DD-r2SCANH with spin-orbit coupling predicts that ordered Cd₀.₇₅Zn₀.₂₅Te in I4̄2m has a computed band gap of 1.7 eV. r2SCAN meta-GGA predicts that the (0001) surface of Zr3In2C2 in R-3m has a work function of 4.2 eV. the study of a defect in HSE06 (with r2SCAN+rVV10's lattice and size correction) predicts that interstitial H (Hᵢ) in HgSi₂O₄ in R3̄m has a defect's donor level by HSE06, below the conduction-band bottom of 1.05 eV, a defect's acceptor level by HSE06, above the valence-band top of 0.51 eV and a defect's deepest level by HSE06, from the nearer band edge of 0.51 eV. r2SCAN meta-GGA predicts that ErCo₃Si₂ in Imma (elements: metals) has an energy of the cheapest swap of two unlike atoms of 2.87 eV. r2SCAN meta-GGA gives Ni7Pd3Au2 in P-1 a bulk modulus of 178 GPa. HSE06 hybrid DFT predicts that AuRhS₂ in R3̄m has a computed least direct gap of 2.32 eV and a computed band gap with spin-orbit coupling of 1.53 eV. r2SCAN meta-GGA predicts that a neutral vacancy on the N sublattice (V_N) in Sc₄O₃N₂ in Cmcm has a change of the net moment by a vacancy of 0.00 μB. r2SCAN meta-GGA predicts that Ag₂HgSiSeS₃ in Cm has a formation energy of -0.4 eV/atom. r2SCAN meta-GGA predicts that SrPtO₃ in Pbca has a mean surface energy of the equilibrium shape of 0.78 J/m², a share of the equilibrium shape on its main form of face of 48 %, a flatness of the equilibrium shape of 1.1, an elongation of the equilibrium shape of 3.23, a sphericity of the equilibrium shape of 0.78 and a formation energy of a 5 nm particle of -1.604 eV per atom. r2SCAN meta-GGA gives Fe₂Pd₇ in C2/m a magnetic moment of 1.0 μB/atom. RPA, on RPBE's structures gives the (10-14) surface of TiWC2 in R-3m (sites: 1) an adsorption energy of H in the RPA of 0.01 eV. r2SCAN meta-GGA gives ordered Ga₀.₅Al₁.₅O₃ in R3̄ a shear modulus of 145 GPa and a Young's modulus of 364 GPa. r2SCAN meta-GGA gives InTi₂N₂ in P4/nmm a formation energy of -1.4 eV/atom. r2SCAN+U predicts that Ni4Nb2O9 in Pbcn has a bulk modulus of 180 GPa. r2SCAN meta-GGA predicts that NaTcO₃ in Pn3̄ has a largest atomic moment of 0.57 μB, a magnetisation of 0.00 T, a size of the spin polarisation at Fermi level of 0.00 % and a lead of parallel spins over the best other order of -23 meV per magnetic atom. DFT-LDA gives V₄Pd₂C₃ in P3̄m1 a volume of 10 Å³/atom. r2SCAN meta-GGA predicts that YOs₂B₂ in Fddd has a magnetic moment of 0.0 μB/atom. r2SCAN+rVV10 predicts that AsS3 in P4132 (remark: no self-trapped carrier was found) has a hole self-trapping energy of 0.00 eV. r2SCAN meta-GGA gives the (10-10) surface of Ca3LaN3 in P63/mmc an ionization potential of 2.2 eV. HSE06+D3 predicts that CuIn₄SbF₂₀ in P1̄ has a computed least direct gap of 2.75 eV, a computed band gap with spin-orbit coupling of 2.75 eV, a density of 4.46 g/cm³ and an energy above competing phases of 20 meV/atom. r2SCAN meta-GGA predicts that Li2Sr2ScAlN4 in P21 has a bulk modulus of 91 GPa. r2SCAN+U gives Mg3Mn3V4O16 in R32 a computed least direct gap of 2.18 eV. r2SCAN+U predicts that europium(III) molybdate in Pba2 (remark: the magnetic order is undecided) has a magnetic moment of 0.7 μB/atom. r2SCAN meta-GGA gives Ti₄AlSb₂ in I4/mcm a volume of 20 Å³/atom. r2SCAN meta-GGA gives Ac₂Hf₂O₇ in Fd3̄m a magnetic moment of 0.0 μB/atom. r2SCAN meta-GGA gives Li₂CdGeS₄ in I4̄ a magnetic moment of 0.0 μB/atom. r2SCAN meta-GGA gives Mn7Ni8Al5 in P4/mmm a volume of 12 Å³/atom. r2SCAN meta-GGA predicts that the (0001) surface of KB4CN3 in P63/mmc (remark: may be polar) has a surface energy of 0.6 J/m2. r2SCAN meta-GGA predicts that the (121̄) OsIrSiP₇ surface in P2₁ (remark: may be polar) has a surface energy of 1.4 J/m2. r2SCAN meta-GGA predicts that the (310) Zr₂Ir surface in I4/mcm has a surface energy of 1.9 J/m2. r2SCAN meta-GGA gives the (011̄6) SrZr₂CN₂ surface in P3̄m1 a surface energy of 1.1 J/m2. Experiment gives GeS (Pnma) a smallest direct gap of 1.59 eV (single crystal, 295 K, photoreflectance) and a band gap of 1.6 eV. HSE06 hybrid DFT predicts that GeS in P213 has a computed least direct gap of 2.52 eV and a computed band gap with spin-orbit coupling of 2.52 eV.